Computed values

## BaCaBiBr (space group R-3m), (10-11) surface, 4.5 Å film
HISS results
calculated minimum vertical band gap: 2.306 eV

## ScTlGeCl6 (space group P312), (11-20) surface plane, 10.0 Å thick layer
HSE06 results
calculated minimum vertical band gap: 4.385 eV

## Cd3Hg2STe4 (space group R3m)
r²SCAN results
calculated minimum vertical band gap: 0.201 eV

## Zr2Pt3Se10 (space group C2/m), 2D slab, layer count 1
HSE06+D3(BJ) results
calculated minimum vertical band gap: 1.346 eV
mh* (harmonic average over directions): 0.545 m0

## chalcopyrite BeGeN2, (110) surface plane, 5.9 Å thick layer
PBEsol results
calculated minimum vertical band gap: 2.048 eV
lab value: bulk BeGeN2 (Pmc21): band gap 4.9 eV (powder, diffuse reflectance)

## Tl2Cu2HfS4 (space group C2/m)
r²SCAN results
calculated minimum vertical band gap: 0.605 eV

## AcOBr (space group P4/nmm)
HSE06 results
calculated minimum vertical band gap: 5.500 eV

## Ca3Al2O6 (space group I4/mmm), (101) surface plane, 3.6 Å thick layer
HSE06 results
calculated minimum vertical band gap: 4.573 eV

## Pb5CdS6 (space group C2/m), (010) surface plane, 6.2 Å thick layer
HISS results
calculated minimum vertical band gap: 0.833 eV

## RbScTe2 (space group R-3m), (11-20) surface plane, 10.6 Å thick layer
LDA results
calculated minimum vertical band gap: 0.877 eV

## InP (space group P42/mnm), (100) surface, 7.2 Å film
HSE06 results
calculated minimum vertical band gap: 1.908 eV
lab value: bulk InP (zinc blende, F-43m): band gap 1.34 eV (300 K)

## HgZnSe2, (100) thin film, approximately 11 Å in thickness, {10-10}-oriented with respect to the parent hexagonal axes
HSE06 results
calculated minimum vertical band gap: 1.747 eV

## Pb3CdSnS5 (space group R3m), (11-20) surface plane, 6.1 Å thick layer
PBEsol results
calculated minimum vertical band gap: 0.514 eV

## In5As2Sb3 (space group Imm2)
r2SCAN+D3(BJ)-ATM+SOC results
remark: doubtful: the gap is so narrow that the bands may be crossed or inverted
calculated minimum vertical band gap: 0.050 eV
lab value: InAs0.4Sb0.6 (alloy, F-43m): optical gap 0.1 eV (298 K, approximate composition of gap minimum; may be raised by Moss-Burstein shift, optical absorption)

## AgInTiS3 (space group Cmcm), (010) surface plane, 22.7 Å thick layer
HISS results
calculated minimum vertical band gap: 0.502 eV

## α-BaCu2Se2
HSE06 results
calculated minimum vertical band gap: 1.730 eV
lab value: band gap 1.63 eV (diffuse reflectance)

## SrAs (space group Immm), (100) surface plane, 6.9 Å thick layer
HSE06 results
calculated minimum vertical band gap: 0.601 eV

## LaAs2 (space group P21/c), (001) surface plane, 15.2 Å thick layer
HSE06 results
calculated minimum vertical band gap: 0.818 eV

## AgAlO2 (space group P63/mmc), (10-10) surface plane, 7.5 Å thick layer
HSE06 results
calculated minimum vertical band gap: 3.634 eV

## Mg2Zn3STe4 (space group R3m)
r²SCAN results
calculated minimum vertical band gap: 1.758 eV

## KLiMgO2 (space group C2/m), (100) surface plane, 9.3 Å thick layer
r2SCAN+D4 results
calculated minimum vertical band gap: 3.363 eV

## GeTe2 (space group I-42d), (110) surface plane, 12.4 Å thick layer
GW (G0W0 from r2SCAN) results
calculated minimum vertical band gap: 1.072 eV

## Pb2CdSe2Te (space group Immm)
HSE06 results
calculated minimum vertical band gap: 1.438 eV

## YSO (space group Cmce), (110) surface, 5.1 Å film
LDA results
calculated minimum vertical band gap: 2.205 eV